First-principles data

## SnTe₂ (space group Fd3̄m)
hybrid DFT (HSE06) results
calculated bandgap energy: 0.00 eV

## AlB₂Mn₂ MAB phase, (001) biaxial strain, ε = -1.2%
TASK results
electronic density of states near the Fermi level (within about 0.2 eV): 0.532 states/eV per atom
spin polarization near E_F: -47.31 %
largest atomic spin magnetic moment: 2.548 Bohr magnetons
experiment: unstrained AlB2Mn2 (Cmmm): ordered moment = 0.71 μB (for Mn, 1.6 K, neutron powder diffraction)

## AuC₂GeMo₄ (space group P6̄m2), -2.4% strain along the [112̄0] axis, no transverse cell relaxation
DFT (PBEsol) results
electronic density of states near the Fermi level (within about 0.2 eV): 0.582 states/eV per atom
E(ε) − E(0): 9.021 meV atom⁻¹
uniaxial stress σ (positive in tension): -9.158 GPa

## In5AlP3Sb3 (space group P3m1)
HSEsol results
calculated bandgap energy: 0.00 eV

## B2 AlPd, (001) biaxial strain, ε = -0.8%
DFT (LDA) results
remark: doubtful: the k-mesh, or the interpolation on it, may be too coarse
volume per atom: 13.8 Å3/atom

## AuCu₄In (space group C2/m)
DFT (r2SCAN) results
ΔE_f: -0.03 eV/atom

## C₃Nb₂Ti₂ (space group C2/m), using the W₂Nb₂C₃ cell parameters
GAM results
electronic density of states near the Fermi level (within about 0.2 eV): 0.390 states/eV per atom

## Ag₄EuSn (space group F4̄3m)
hybrid DFT (HSE06) results
largest atomic spin magnetic moment: 6.711 Bohr magnetons